DFT results

Within HSEsol, a two-dimensional structure of MoSeTe (space group P6₃mc, No. 186) (1 monolayer) (remark: doubtful) is found to have an ionization potential of 5.97 eV.
A neutral vacant Ge site (Va_Ge) in Ge₂SiN₄ (space group I4̄2d, No. 122) (relative to the pure elements, supercell of 28 atoms) was studied in r2SCAN meta-GGA, where its E_f equals 8.07 eV.
Within PBE+D3(BJ), In₂Al₃Ga₃N₂As₆ (space group C2, No. 5) (remark: doubtful: it includes the strain energy of another functional's geometry) is found to have a mixing energy relative to InGa₃NAs₃ and InAl₃NAs₃ in the Pmm2 structure of 1.436 meV/atom.
The (010) surface of SnO2 (space group Pbca) (14.5 Å film) was studied in PBE+D3, where its ionization potential equals 8.23 eV. In experiments on SnO2 (rutile, P42/mnm), the ionisation energy is 8.5 eV.
Within GGA-PBE, the (110) surface of Na4H3F (space group P4/mmm) (9.5 Å film) is found to have an electron affinity (EA) of 0.58 eV.
Within PW91, a (112̄0)-oriented surface of Cd₂ZnTe₃ (space group P3m1, No. 156) (t_film = 9.2 Å) is found to have an electron affinity (EA) of 3.92 eV.
A (100)-oriented surface of PtNi₅ (space group C2/m, No. 12) (t_film = 6.1 Å) was studied in GGA-PBEsol, where its net magnetic moment μ equals 0.66 μB per atom.
Within GGA-PBE, a (010)-oriented surface of ordered Hf₀.₅Zr₀.₅O₂ (space group Pmmn, No. 59) (t_film = 5.4 Å) is found to have an average nearest-neighbor distance of 2.060 Å, an extent of the slab's atomic coordinates along the surface normal of 3.966 Å and a minimum nearest-neighbour distance of 2.022 Å.
Within DFT-LDA, a (101̄0)-oriented slab of zirconium nitride (≈8-Å-thick layer) is found to have an E_vac − E_F of 3.62 eV.
Within DFT-LDA, a neutral Nb-on-W antisite in NbWAlC (space group P-6m2) (32-atom cell, from the pure elements) (remark: doubtful: it includes the strain energy of another functional's geometry) is found to have an E_f of -1.25 eV.
A (0001)-oriented slab of lithium (about 10 Å thick, with scandium in place of the outermost lithium) was studied in r2SCAN meta-GGA, where its E_vac − E_F equals 3.89 eV.
A neutral As vacancy (site 1 of 4) in Ga4AlPAs4 (space group P1) (30-atom cell, from the pure elements) was studied in GGA-PBE (remark: doubtful), where its E_f equals 3.60 eV.
Within r2SCAN+rVV10, substitutional Ge on the Al site (Ge_Al) in TiCuAl₄ (space group I4/mmm, No. 139) (25% Ge doping) (remark: doubtful) is found to have an electronic DOS in a window of about ±0.4 eV centered on the Fermi energy of 0.393 states/eV per atom.
A (100)-oriented surface of Ruddlesden–Popper LiLaTiO₄ (t_film = 7.5 Å) was studied in PBEsol+U (remark: doubtful: it includes the strain energy of another functional's geometry), where its γ_surf equals 1.05 J/m2.
ScIn3Ga4N8 (space group P1) was studied in GGA-PBEsol, where its density equals 6.144 g/cm3, its average nearest-neighbor distance equals 1.994 Å, its length of lattice vector a equals 6.351 Å, its b lattice parameter equals 6.386 Å, its c lattice constant equals 6.671 Å and its average distance between In and its 4 nearest neighbours equals 2.134 Å.
Substitutional N on the O site (N_O) (site 2 of 10) in Ta₂NbVO₁₀ (space group Pm, No. 6) (10% N doping) was studied in r2SCAN+rVV10, where its calculated energy separation between the highest filled and lowest empty states equals 0.000 eV.